Computed values

* MnBr2Cl (Ama2): r2SCAN mean density of states in a window of roughly ±0.2 eV centred on EF 0.636 states/eV per atom, spin polarization P close to the Fermi level 100 %, maximum local spin moment 3.890 μB
* trigonal Cd2 Hg1 Mg1 Te4 (No. 156), P3m1-ordered, unlike-pair fraction 10%: PBEsol volume 34 Å³ per atom
* tetragonal Ir2 Mo3 (No. 123): SOGGA11 heat of formation -0.2 eV/atom
* monoclinic F6 N1 O2 P1 (No. 12), (001) in-plane biaxial strain of -2%: rev-vdW-DF2 total energy per atom referenced to zero strain 2.316 meV/atom, mean in-plane normal stress in the tension-positive convention -0.849 GPa
* hexagonal Ge1 Lu1 Zn1 (No. 194), fixed LaZnGe cell: r2SCAN mean density of states in a window of roughly ±0.2 eV centred on EF 0.399 states/eV per atom, isotropic shear modulus μ (Hill approximation) 29.23 GPa, E_Hill 69.42 GPa, C11 111.7 GPa, C12 42.07 GPa, C13 -4.83 GPa
* rock-salt ScSb (Fm-3m): PBEsol C44 23.96 GPa, ν_VRH 0.275, polycrystalline P-wave velocity 4.667 km s⁻¹, polycrystalline shear wave velocity 2.601 km s⁻¹, Debye temperature ΘD from the average sound velocity 296.8 K
* Pt2NiZn (Pmmm), no spin: LAK mean density of states in a window of roughly ±0.4 eV centred on EF 1.122 states/eV per atom
* tetragonal Co5 Pd4 (No. 139), moments aligned ferromagnetically: PBEsol a-axis length 7.759 Å, lattice parameter c 3.734 Å, mass density 10.64 g/cc, ⟨dNN⟩ 2.466 Å
* MnWB (P4/mbm): PBEsol (remark: doubtful) net magnetic moment μ 0.3 μB per atom
* hexagonal As1 C2 Sb1 Sc4 (No. 187), (11-20) in-plane biaxial strain of +0.5%: PBEsol mean density of states in a window of roughly ±0.2 eV centred on EF 0.293 states/eV per atom, total energy per atom referenced to zero strain 0.488 meV/atom, mean in-plane normal stress in the tension-positive convention 1.031 GPa
* orthorhombic B1 Si1 Ti3 (No. 63): PBEsol (remark: without LO-TO splitting) highest optical phonon frequency at Γ 633 1/cm
* cubic Cr (No. 229), (001) in-plane biaxial strain of +0.5%: PET-MAD-S 1.6 (machine-learned potential) volume 12 Å³ per atom; vs measured: unstrained Cr (Im-3m): volume 11.99 Å³/atom (diffraction)